DFT results

Crystal & Symmetry & Case & Functional & Remark & Result & experiment \\
\hline
cubic TlNaTiF$_{6}$ & F$\bar{4}$3m & - & PBE & without LO-TO splitting & highest optical phonon frequency at Γ 575 cm⁻¹ & - \\
elemental silicon-XII & - & +1% equibiaxial strain in (0001) & r2SCAN & - & wavenumber of the lowest-lying optical phonon at the Brillouin zone centre (negative if imaginary) 155.9 cm⁻¹ & - \\
trigonal SnSi$_{3}$C$_{2}$Ge$_{2}$ & P3m1 & - & LDA & - & volume per atom 16.7 Å³ per atom & - \\
tetragonal nickel(II) selenide & P4$_{2}$/mmc & - & PBEsol & - & ρ 6.272 g/cm^3; mean nearest-neighbour distance 2.296 Å; a-axis length 3.503 Å; cell parameter along the c axis 5.939 Å; average distance from the Se site to its 4 nearest neighbors 2.296 Å & NiSe (γ, millerite type, R3m): density 7.114 g/cm³ (powder, X-ray) \\
orthorhombic Ti$_{2}$CuAl & Cmmm & - & EAM (force field) & - & volume per atom 16.0 Å³ per atom & - \\
monoclinic Nb$_{6}$CN$_{5}$ & P2/m & - & PET-OMat-S (machine-learned potential) & - & volume per atom 11.2 Å³ per atom & - \\
tetragonal AgTlI$_{2}$ & I4/mcm & +0.5% equibiaxial strain in (001) & LDA (VWN) & - & computed band gap E$_{g}$ 1.17 eV & - \\
Te & C2/m & - & r2SCAN & doubtful & electronic DOS in a window of about ±0.2 eV centered on the Fermi energy 0.158 states/eV per atom & - \\
monoclinic LuInO$_{2}$Se & P2/m & external pressure of 10 GPa & PBEsol & - & volume per atom 16.1 Å³ per atom & - \\
orthorhombic GeSiO$_{4}$ & Cmmm & +0.8% equibiaxial strain in (001) & PBEsol & - & volume per atom 8.7 Å³ per atom & - \\
trigonal titania & P3$_{2}$21 & +0.8% strain applied along the [1$\bar{1}$00] axis & HSE06 & - & computed minimum direct energy gap 5.128 eV & unstrained TiO2 (anatase, I41/amd): smallest direct gap 3.5 eV \\
Zn3SSeTe & Cm & ε_[010] = -0.8%, uniaxial & PBE & - & computed minimum direct energy gap 0.972 eV & - \\
orthorhombic silver(I) sulfate & Fddd & -3% equibiaxial strain in (100) & HSE06@PBE & - & computed minimum direct energy gap 3.328 eV & - \\
orthorhombic BaSrZr$_{2}$O$_{6}$ & Pmm2 & - & PBEsol & - & structural energy difference relative to the I$\bar{4}$2m form 15.85 meV atom⁻¹ & - \\
orthorhombic Pb$_{2}$HfTiO$_{6}$ & Pmm2 & - & PBE & doubtful & reciprocal of the direction-averaged inverse hole effective mass 0.489 m_e & - \\
cubic Sr$_{2}$NiMoSe$_{6}$ & Fm$\bar{3}$m & - & LDA & - & electronic DOS in a window of about ±0.2 eV centered on the Fermi energy 0.890 states/eV per atom; degree of spin polarisation around E$_{F}$ 10.52 %; largest on-site spin moment 0.568 Bohr magnetons & - \\
RuCoNiSi6 & P3m1 & - & PBEsol & doubtful: it includes the strain energy of another functional's geometry & E$_{form}$ -0.45 eV per atom & - \\
wurtzite GaP & P63mc & +2% biaxial strain in the (10-10) plane, other dimensions held & LDA & - & wavenumber of the lowest-lying optical phonon at the Brillouin zone centre (negative if imaginary) 77.86 cm⁻¹ & - \\
orthorhombic Cd$_{7}$S$_{3}$Se$_{2}$Te$_{2}$ & Imm2 & -1% equibiaxial strain in (010) & PBE & - & volume per atom 29.5 Å³ per atom & - \\
monoclinic Ni$_{4}$SiGe$_{3}$ & Pm & -0.8% equibiaxial strain in (100) & PET-OMAD-S (machine-learned potential) & - & energy difference ΔE with respect to the unstrained lattice 0.760 meV atom⁻¹; mean in-plane normal stress in the tension-positive convention -1.204 GPa & - \\
Ta2Zr4CN5 & P3m1 & - & PBE & - & volume per atom 12.2 Å³ per atom & - \\
ZnB4Ge & Pmmm & - & PBE & - & electronic DOS in a window of about ±0.2 eV centered on the Fermi energy 0.209 states/eV per atom & - \\
trigonal Sc$_{2}$InN$_{3}$ & P$\bar{3}$m1 & - & GW (G0W0@PBE) & - & computed minimum direct energy gap 3.125 eV & - \\
hexagonal La2O3 & P-3m1 & +1.5% uniaxial strain along [1-100] & PBEsol & - & volume per atom 16.0 Å³ per atom & unstrained La2O3 (Ia-3): volume 18.62 Å³/atom (diffraction) \\